[GGA-PBEsol] Ga3PAsBi in Imm2, no. 44: calculated E_gap = 0.0 eV
[PET-OMat-S (machine-learned potential)] InGaNAs in P3m1, no. 156: lowest Γ-point phonon frequency excluding acoustic modes (imaginary reported as negative) = 63.99 1/cm
[GGA-PBEsol] carbon dioxide in P3221, no. 154 (remark: doubtful: it includes the strain energy of another functional's geometry): relative energy E_rel (reference: P41212 structure) = 83.26 meV per atom
[LDA] Hf5C3Al2 in C2/m, no. 12, at 3 GPa: density of states within about 0.2 eV of the Fermi energy = 0.241 states/eV per atom
[GGA-PBEsol] β-lithium arsenate, -1.2% uniaxial strain along [001]: mean atomic volume = 10 A^3/atom
[r²SCAN] LaRhGe3 in I4mm, no. 107, -3% biaxial strain in the (110) plane: relative change in the (110) interplanar spacing = 2.891 %
[GGA-PBEsol] scotlandite (lead sulfite), -1% uniaxial strain along [001]: unit-cell parameter a = 4.481 Å, cell length b = 5.327 Å, cell parameter along the c axis = 6.240 Å, theoretical density = 6.640 g/cc, average nearest-neighbour interatomic distance = 1.749 Å, d_min(S–first shell) = 1.538 Å [experimental value: PbSO3 (P21/m): a = 4.542, b = 5.333, c = 6.413 Å (single crystal, X-ray diffraction, on the paper's own axes); unstrained PbSO3 (scotlandite, monoclinic, P21/m): density 6.37 g/cm³ (directly measured)]
[GGA-PBEsol] Mg2ZrO4 in Imma, no. 74, +3% uniaxial strain along [010] (remark: doubtful): hole conductivity effective mass (directional harmonic mean) = 1.264 m0
[GLLB-SC] Cd3MgSe3Te in P3m1, no. 156: conduction-band effective mass = 0.13 m0
[GGA-PBEsol] CdHgSSe in P3m1, no. 156, +1.6% uniaxial strain along [0001]: mean atomic volume = 27 A^3/atom
[r²SCAN] Sn3PtS7Se in R3m, no. 160 (remark: doubtful): average high-frequency dielectric constant = 7.321, n_avg (long-wavelength limit, mean over directions) = 2.706
[GGA-PBEsol] Ge5Si7 in Cm, no. 8: mean atomic volume = 21 A^3/atom
[GGA-PBEsol] niobium arsenide in I41md, no. 109, +1% biaxial strain in the (110) plane: mean atomic volume = 17 A^3/atom [experimental value: unstrained NbAs (I41md): volume 17.39 Å³/atom (diffraction)]
[PBE+U] V4Fe3AgO12 in R-3, no. 148: unit-cell parameter a = 10.52 Å, cell parameter along the c axis = 6.573 Å
[PET-OMAD-S (machine-learned potential)] Re3P2S3 in P-62m: bulk modulus = 189 GPa
[r²SCAN] Ti2VTa2C5 in R-3m, no. 166: unit-cell parameter a = 3.083 Å, cell parameter along the c axis = 37.56 Å, theoretical density = 9.165 g/cc, average nearest-neighbour interatomic distance = 2.168 Å, d_min(C–first shell) = 2.126 Å, distance from C to its farthest first-shell neighbor = 2.208 Å